With DFT (r2SCAN), we obtain for Ga<sub>3</sub>AlIn<sub>2</sub>N<sub>6</sub> (space group P31m) a lowest optical phonon at the zone centre (negative if imaginary) of 122.3 cm⁻¹, a mean electronic relative permittivity of 5.825 and a long-wavelength refractive index (mean over directions) of 2.413.
With DFT (PBEsol), we obtain for Mn2SSe (space group R-3m) (+4.5% biaxial strain in the (0001) plane) a volume of 17.9 Å³ per atom.
With SevenNet-l3i5 (machine-learned potential), we obtain for Ag4Sb4Se7S (space group R3m) (remark: without LO-TO splitting) a highest zone-center phonon of 181 cm⁻¹.
Calculations on La<sub>3</sub>FeAl<sub>2</sub>O<sub>9</sub> (space group P4/mmm) (at 4 gigapascals) with DFT (PBE) yield a density of states within about 0.4 eV of the Fermi level of 0.184 states/eV per atom and a spin polarisation near the Fermi level of -59.78 %.
Calculations on LuZn<sub>3</sub>PAs<sub>2</sub> (space group P-6m2) (uniaxially strained by +0.5% along [0001]) with DFT (LDA) yield an electron effective mass of 0.09 electron masses.
Calculations on Ga<sub>5</sub>SbP<sub>2</sub>As<sub>4</sub> (space group R3) with MACE-MPA-0 (machine-learned potential) yield a shear modulus (Hill average) of 21.12 GPa, a Young's modulus (Hill average) of 56.20 GPa, an elastic constant C11 of 82.36 GPa, an elastic constant C12 of 42.43 GPa, an elastic constant C13 of 37.70 GPa and an elastic constant C33 of 96.78 GPa.
With DFT (PBEsol), we obtain for Sc<sub>2</sub>NbSbO<sub>8</sub> (space group Cm) a bulk modulus of 157 GPa.
With DFT (r2SCAN), we obtain for a freestanding sheet of NiCl<sub>2</sub> (strained +1.2% along both in-plane axes) an electron affinity of 5.01 eV.
With AM05, we obtain for AlIn3PAs3 (space group Pm) a calculated smallest direct gap of 0.167 eV.
With DFT (r2SCAN), we obtain for K2PdCl4 (space group P4/mmm) (+2.4% biaxial strain in the (100) plane) an electron effective mass of 1.12 electron masses.
Calculations on MnCoGe (space group P6<sub>3</sub>/mmc) with DFT (r2SCAN) yield a density of states within about 0.2 eV of the Fermi level of 0.553 states/eV per atom, a spin polarisation near the Fermi level of -9.85 % and a largest spin moment on one atom of 3.405 μB. Experiment gives it an ordered moment of 2.4 μB (hexagonal Ni2In-type, for Mn, NMR).
With MACE-MPA-0 (machine-learned potential), we obtain for Ti<sub>2</sub>PtNiSi<sub>2</sub> (space group P2<sub>1</sub>/m) a bulk modulus of 179 GPa.
With DFT (PBE), we obtain for a freestanding sheet of WSe<sub>2</sub> (in the unit cell of PtSe<sub>2</sub>) a calculated band gap of 0.00 eV.
Calculations on Cd<sub>2</sub>PCl (space group R-3m) with DFT (PBE) yield a volume of 23.1 Å³ per atom.
Calculations on MoSiC<sub>2</sub> (space group P6<sub>3</sub>mc) with DFT (PBE) yield a formation energy of 0.27 eV per atom.
Calculations on CoPt<sub>3</sub>Si<sub>8</sub> (space group Pmmm) with r²SCAN+rVV10 (remark: doubtful: it includes the strain energy of another functional's geometry) yield a formation energy of -0.45 eV per atom.
With HSE06@PBE, we obtain for monoclinic InGaAl2N4 (space group Cm) a calculated smallest direct gap of 2.948 eV.
Calculations on Y2Sc2AlInN6 (space group P2/m) with DFT (r2SCAN) yield a formation energy of -1.48 eV per atom.
With DFT (LDA), we obtain for InGaPSb (space group P3m1) (+1.2% equibiaxial strain in (0001)) a volume of 26.8 Å³ per atom.
Calculations on Fe (space group Fm-3m) with DFT (PBEsol) (remark: doubtful) yield an elastic constant C44 of 272.6 GPa, a Poisson's ratio (Hill average) of 0.248, a longitudinal speed of sound in a polycrystal of 7.877 km/s, a transverse speed of sound in a polycrystal of 4.562 km/s and an elastic Debye temperature of 699.8 K. In experiments on Fe (Im-3m), the longitudinal speed of sound is 5.85 km/s (plate (bulk) velocity) and the transverse speed of sound is 3.26 km/s (polycrystal). In experiments on Fe (α (bcc), Im-3m), the Debye temperature is 470 K (ferromagnetic). In experiments on Fe (α, Im-3m), the Poisson's ratio is 0.28 (293 K).
With HSE06@PBE, we obtain for orthorhombic perovskite KNbO<sub>3</sub> a calculated band gap of 3.81 eV.
Calculations on Ge3Si7 (space group Cm) (-1.6% uniaxial strain along [010]) with DFT (r2SCAN) yield an electron effective mass of 0.26 electron masses.
Calculations on HfTiWN3 (space group P3m1) with PET-MAD-S 1.6 (machine-learned potential) (remark: doubtful: it relaxed to a cell whose proportions differ from the given one's by over 8%) yield a shear modulus (Hill average) of 69.35 GPa, a Young's modulus (Hill average) of 188.1 GPa, an elastic constant C11 of 282.2 GPa, an elastic constant C12 of 159.5 GPa, an elastic constant C13 of 190.5 GPa and an elastic constant C33 of 342.1 GPa.
With DFT (PBE), we obtain for Pt3In3Sn2 (space group Pmm2) (-1% biaxial strain in the (100) plane) (remark: doubtful: the k-mesh, or the interpolation on it, may be too coarse) a lattice constant a of 3.063 Å, a lattice constant b of 8.538 Å, a lattice constant c of 7.018 Å, a density of 10.56 g/cm³, a mean distance to the nearest neighbour of 2.791 Å and a shortest distance from In to its first shell of neighbours of 2.761 Å.